Computed values

tetragonal Cs$_{4}$Br$_{2}$ClF [I4/mmm, no. 139] by r2SCAN+rVV10 → formation energy from the elements -2.27 eV per atom
hexagonal LiCaSb [P6$_{3}$/mmc, no. 194] by DFT-r2SCAN → formation energy from the elements -1.08 eV per atom
Hg7O6Cl2 [P-1] by r2SCAN+rVV10 → formation energy from the elements -0.51 eV per atom
tetragonal Zr$_{2}$Co [I4/mcm, no. 140] by DFT-r2SCAN → formation energy from the elements -0.17 eV per atom; vs experiment: formation enthalpy = -79.3 kJ/mol (by direct synthesis calorimetry)
SrAuF [P4/nmm] by PBE0 → formation energy from the elements -2.29 eV per atom
Cs2S3 [Cmc21] by DFT-PBE → formation energy from the elements -0.83 eV per atom
rhombohedral Cs$_{2}$TeF$_{6}$ [R3m, no. 160] by DFT-r2SCAN → formation energy from the elements -2.60 eV per atom
KNaO [P-43m] by r2SCANh → formation energy from the elements -1.18 eV per atom